[r2SCAN+rVV10] Rb2LiCuCl6 (Pnnm): volume = 24.0 Å³/atom
[r²SCAN] AgHgSI (I212121): volume = 30.6 Å³/atom [observed: AgHgSI (Pmma): volume = 29.06 Å³/atom (diffraction)]
[r2SCAN+rVV10] La2MnO2Cl4 (P-4m2): volume = 21.1 Å³/atom
[r2SCAN+rVV10] P (I41/amd): volume = 14.9 Å³/atom [observed: P (Cmce): volume = 19.03 Å³/atom (293 K, diffraction)]
[r2SCAN+rVV10] LiAlP2S6 (P312): volume = 19.6 Å³/atom
[r2SCAN+U] BaLaCuFeO5 (P4mm): volume = 13.6 Å³/atom
[HSE06] CaCd2Sb2 (P-3m1): volume = 29.1 Å³/atom [observed: volume = 28.44 Å³/atom (diffraction)]
[r²SCAN] BaY2BeO5 (I4/mcm): volume = 12.4 Å³/atom
[HSE06] YAuO2 (P63/mmc): volume = 16.5 Å³/atom
[r²SCAN] MnCo2B3 (Pnma): volume = 7.9 Å³/atom
[r2SCAN+U] CoGa2O4 (Fd-3m): volume = 10.4 Å³/atom
[r²SCAN] LaCoNiB2 (I-4m2): volume = 13.2 Å³/atom
[r²SCAN] Li3ScCl6 (C2/m): volume = 20.7 Å³/atom
[r²SCAN] Ti4FeSi3 (I4/mcm): volume = 14.3 Å³/atom
[r²SCAN] CsLiF2 (Pnma): volume = 17.9 Å³/atom [observed: CsLiF2 (C2/c): volume = 17.88 Å³/atom (diffraction)]
[r²SCAN] AuTl2 (I4/mcm): volume = 25.6 Å³/atom [observed: volume = 24.60 Å³/atom (diffraction)]